DFT results

compound	symmetry	case	functional	remark	atomic volume [Å³ per atom]	expt.
GaBAsSb	Pmm2	-	DFT-PBEsol	-	20.3	-
ZnHg2Cd3S6	P3m1, No. 156	-	hybrid DFT (HSE06)	-	24.7	-
CV2	P-3m1, No. 164	+1% strain applied along the [0001] axis	DFT-PBEsol	-	10.6	unstrained CV2 (Pbcn): volume 10.99 Å³/atom (diffraction)
Au2Ba	P6/mmm, No. 191	-	mBEEF	-	28.7	volume 27.44 Å³/atom (diffraction)
Al2W	Cmcm, No. 63	-	hybrid DFT (HSE06)	-	15.0	-
RuTa5	Cmmm, No. 65	+3% strain applied along the [100] axis	hybrid DFT (HSE06)	-	17.3	-
In2Au4AsBi	I4/mmm, No. 139	-	DFT-PBEsol	-	22.2	-
Lu4Pt4AlGa	C2/m	-	HISS	-	19.9	-
1T-tantalum(IV) sulfide	P-3m1, No. 164	+2.4% strain applied along the [11-20] axis	rVV10	-	20.2	unstrained TaS2 (Fmm2): volume 35.06 Å³/atom (diffraction)
Al4Cu	R-3m, No. 166	-	DFT (r2SCAN)	-	14.9	-
SrIrRh	Imma	-	hybrid DFT (HSE06)	-	18.8	-
NbTi4ZrN6	P3m1, No. 156	-	DFT-PBEsol	-	9.9	-
wolframite-type nickel molybdate	-	(001)-plane biaxial strain: -1%	DFT-PBEsol	not the ground state	10.1	-
zinc gallium selenide (ZnGa2Se4)	P-42m, No. 111	-	DFT (LDA)	-	22.8	-
GaAl3Sr2S4Se4	Pm, No. 6	-	DFT-PBEsol	-	24.5	-
AlSc5YN7	R3m, No. 160	-3% strain applied along the [1-100] axis	DFT (r2SCAN)	-	11.2	-